Calculated properties

ErSi (Cmcm)
functional: DFT (LDA)
volume: 19.8 Å3/atom
experiment: volume 20.52 Å³/atom (diffraction)

YAG (Y₃Al₅O₁₂), using the r²SCAN-relaxed structure
functional: r2SCAN with independent particles and HSE06's gap, at 589 nm
refractive index n: 1.81
birefringence: 0.000
experiment: refractive index 1.82 (garnet, transparent region)

Pb₂(VO)₃(SeO₃)₅ (Pnma), geometry: r2SCAN+U
functional: LC-ωPBE
calculated band gap: 9.59 eV
experiment: Pb2(VO)3(SeO3)5 (orthorhombic): band gap 3.14 eV

RuGa₂ (Fddd)
functional: revPBE+D3
lattice parameter along the a axis: 4.704 Å
unit-cell edge length b: 8.098 Å
lattice parameter c: 8.679 Å
experiment: a = 8.19, c = 8.712 Å (orthorhombic TiSi2 type, ceramic, powder XRD, on the paper's own axes)

paraelectric RbH₂PO₄ (I4̄2d)
functional: vdW-DF3-opt2
enthalpy of formation: -1.92 eV per atom
experiment: formation enthalpy -1562.9 kJ/mol (298 K)

B1 MgO, using the r²SCAN-relaxed structure
functional: DD-RSH-CAM
calculated band gap: 8.57 eV
experiment: band gap 7.83 eV

CdCl2-type NiI₂
functional: PBE0
remark: of the electrons alone, at long wavelengths
refractive index n: 2.15
birefringence: 0.498

cubic NiO, geometry: r2SCAN+U
functional: hybrid DFT (HSE06)
calculated direct gap Eg^dir: 4.99 eV
experiment: NiO (R-3m): band gap 4.0 eV (powder, O K-edge x-ray emission and absorption)

ilmenite-type NiTiO₃
functional: DFT (PBE)
remark: the highest polar mode's
long-wavelength transverse optical (TO) phonon frequency: 633 cm^-1

pyromorphite (Pb₅(PO₄)₃Cl)
functional: PBE0
high-frequency relative permittivity: 3.85

rock-salt RbF (Fm3̄m), using the r²SCAN-relaxed structure
functional: CAM-B3LYP
calculated band gap: 10.73 eV
experiment: band gap 10.3 eV (NaCl structure)

1T-FeI₂
functional: vdW-DF3-opt2
calculated band gap: 0.00 eV

chalcopyrite CuInSe2 (I-42d)
functional: BLYP
lattice parameter along the a axis: 6.000 Å
lattice parameter c: 12.070 Å
experiment: a = 5.782, c = 11.62 Å (tetragonal)

ferruccite (NaBF₄)
functional: r2SCANh
lattice parameter along the a axis: 6.762 Å
unit-cell edge length b: 6.076 Å
lattice parameter c: 6.756 Å
experiment: a = 6.842, b = 6.272, c = 6.795 Å (293 K, synchrotron powder XRD, on the paper's own axes)

Re₃B (Cmcm)
functional: r2SCAN+rVV10
enthalpy of formation: -0.23 eV per atom

Nb5Ga3 (I4/mcm)
functional: r2SCANh
lattice parameter along the a axis: 10.304 Å
lattice parameter c: 5.047 Å
experiment: a = 10.301, c = 5.06 Å (diffraction structure refinement)

beta-FeB (Pnma)
functional: vdW-DF3-opt2
bulk modulus B0: 300 GPa
experiment: bulk modulus 248 GPa (powder, X-ray diffraction in a diamond anvil cell to 24 GPa)

CeRh₃ (Pm3̄m)
functional: vdW-DF2
enthalpy of formation: -0.69 eV per atom

Ce₆Si₄S₁₇ (P1̄)
functional: BLYP
lattice parameter along the a axis: 9.316 Å
unit-cell edge length b: 10.235 Å
lattice parameter c: 14.735 Å
unit-cell parameter α: 82.30 degrees
interaxial angle β: 87.32 degrees
lattice angle γ: 88.49 degrees

trirutile CoTa₂O₆
functional: DFT (LDA)
enthalpy of formation: -2.63 eV per atom

rock-salt LaSe
functional: MS2
volume: 27.8 Å3/atom
experiment: volume 27.65 Å³/atom (diffraction)

HfMo₂ (Fd3̄m)
functional: DFT (r2SCAN)
lattice parameter along the a axis: 7.551 Å
experiment: a = 7.55 Å (diffraction)

TaCl₄ (C2/m)
functional: revTPSS
calculated direct gap Eg^dir: 1.36 eV

Gd₃Ga₅O₁₂ (Ia3̄d), using the r²SCAN-relaxed structure
functional: r2SCAN with independent particles and HSE06's gap, where absorption reaches 1 per μm
calculated optical band gap: 5.20 eV
experiment: band gap 5.7 eV (garnet, 298 K)